Computed values

With DFT-PBEsol, we obtain for Mg2Zn4S2Te3Se (C2) a V/N of 25 Å³/atom.

Calculations on orthorhombic LiAg3TiSe2S2 (Cmm2, #35) with DFT-PBEsol yield a V/N of 23 Å³/atom.

With DFT (r2SCAN), we obtain for NiSi2 (Fm-3m) (+2% uniaxial strain along [110]) a V/N of 13 Å³/atom. As measured, unstrained NiSi2 (Fm-3m) has a volume of 13.17 Å³/atom (diffraction).

With DFT (r2SCAN), we obtain for monoclinic CsTlSe (C2/m, #12) a V/N of 42 Å³/atom.

With DFT-PBEsol, we obtain for monoclinic Sc2SnSe4 (C2/m, #12) a V/N of 26 Å³/atom.

Calculations on tetragonal BaRhGa3 (I4mm, #107) with DFT (r2SCAN) yield a V/N of 22 Å³/atom.

With DFT-PBEsol, we obtain for L12 TiIr3 (under biaxial strain of +2% in the (001) plane) a V/N of 14 Å³/atom. Measurements on unstrained TiIr3 (Pm-3m) find a volume of 14.36 Å³/atom (diffraction).

With DFT (LDA), we obtain for cubic Hf2VW (Fm-3m, #225) (remark: doubtful) a V/N of 17 Å³/atom.